First-principles data

According to MVS, Fe4PtNi (Cmmm) has a density of states within about 0.2 eV of the Fermi level of 0.850 states/eV per atom, a spin polarisation near the Fermi level of -68.52 % and a largest spin moment on one atom of 2.946 μB.
According to PET-OMat-S (machine-learned potential), BAl3P2As2 (Pmm2) has a shear modulus (Hill average) of 50.02 GPa, a Young's modulus (Hill average) of 125.5 GPa, a Poisson's ratio (Hill average) of 0.255, a Vickers hardness (empirical estimate) of 7.553 GPa, a longitudinal speed of sound in a polycrystal of 6.884 km/s and a transverse speed of sound in a polycrystal of 3.950 km/s.
At the hybrid DFT (HSE06) level, CN2Zn (R-3m, No. 166) ((11-20) biaxial strain, ε = -0.8%) shows a computed band gap of 3.35 eV. When unstrained CN2Zn (I-42d) is measured, the band gap is 4.32 eV (indirect gap).
According to TPSS, CdCu2Mg (Fm-3m, No. 225) has a density of states within about 0.2 eV of the Fermi level of 0.277 states/eV per atom and a mean Fermi velocity of 12.31 10⁵ m/s.
According to hybrid DFT (HSE06), CoFeS2 (P-4m2, No. 115) has a density of states within about 0.2 eV of the Fermi level of 0.259 states/eV per atom and a mean Fermi velocity of 5.938 10⁵ m/s.
At the DFT-LDA level, CoGa3Y2 (Cm, No. 8) (in the Y2CoSn3 lattice) shows a density of states within about 0.2 eV of the Fermi level of 0.870 states/eV per atom.
According to DFT (PBEsol), NNb (Pm-3m, No. 221) has a lowest optical phonon at the zone centre (negative if imaginary) of 169.7 cm⁻¹.
According to DFT-LDA, GaIn3 (Pm-3m, No. 221) has a bulk modulus of 54 GPa.
According to hybrid DFT (HSE06), As3Cd2Cs4Mg2P (Fmm2, No. 42) has an energy of mixing from Cs2MgCdP2 and Cs2MgCdAs2 in the P-4m2 structure of 1.627 meV/atom.
According to DFT (PBEsol), NiSiZn2 (I-4m2, No. 119) (in the NiCu2Si lattice) has a mean distance to the nearest neighbour of 2.486 Å and a mean distance from the Zn site to its 12 nearest neighbours of 2.502 Å.
According to SevenNet-0 (machine-learned potential), InSiTe4TlZn (I222, No. 23) (remark: doubtful: the cell and its end members may not have kept one structure) has an energy of mixing from Tl2ZnSiTe4 and In2ZnSiTe4 in the I-42m structure of -0.567 meV/atom.
At the r2SCAN+D3(BJ) level, PtSe8Zr3 (P-3m1, No. 164) (remark: without LO-TO splitting) shows a highest zone-center phonon frequency of 269 cm⁻¹.